Computed values

r²SCAN predicts that Sr2IrPtGa4 [Amm2] has a calculated electronic band gap of 0.0 eV.
r²SCAN gives FrAsP2O8 [P-3] a calculated electronic band gap of 4.2 eV.
r²SCAN predicts that SrAgZnGa2 [I-4m2] has a calculated electronic band gap of 0.0 eV.
HSE gives K5OI2Br [Immm] a calculated electronic band gap of 2.6 eV.
HSE predicts that TlCd2PaO6 [R3] has a calculated electronic band gap of 3.0 eV.
HSE predicts that ZnCoTi(PO4)3 [R3c] has a calculated electronic band gap of 3.1 eV.
HSE predicts that Cu3MgO4 [Pmm2] has a calculated electronic band gap of 2.5 eV.
HSE gives MnInCrO4 [Imma] a calculated electronic band gap of 3.4 eV.
HSE gives Cs2TlVBr6 [Fm-3m] a calculated electronic band gap of 2.3 eV.
r²SCAN gives Ni3BAs [C2/m] a calculated electronic band gap of 0.0 eV.
r²SCAN gives tetragonal dimolybdenum boride a calculated electronic band gap of 0.0 eV. When it is measured, the band gap is 0 eV (a metal, no gap).
r²SCAN gives BaAgSn3 [I4mm] a calculated electronic band gap of 0.0 eV.